Computed values

With DFT-PBE, we obtain for calcium diazide (Fddd, #70) a volume of 13.7 Å³/atom.
As measured, MoCl2 (Cmce) has a volume of 24.79 Å³/atom (diffraction). With r²SCAN+U+rVV10, we obtain for molybdenum dichloride (P-1, #2) a volume of 25.6 Å³/atom.
Measurements on Re3B (Cmcm) find a volume of 12.21 Å³/atom (diffraction). With DFT-PBE, we obtain for Re3B (Pnma, #62) a volume of 12.6 Å³/atom.
Calculations on hafnyl fluoride (Pca21, #29) with DFT-PBE yield a volume of 13.7 Å³/atom.
With DFT-HSE06, we obtain for Mg2ZnN2 (P63/mmc) a volume of 12.2 Å³/atom.
Calculations on Li4Cr3MoO8 (R-3m, #166) with DFT-HSE06 yield a volume of 9.0 Å³/atom.
Calculations on RhPd3Cu4 (Im-3m, #229) with DFT-r2SCAN yield a volume of 13.1 Å³/atom.
With DFT-r2SCAN, we obtain for TiCuAu (Imm2) a volume of 15.1 Å³/atom.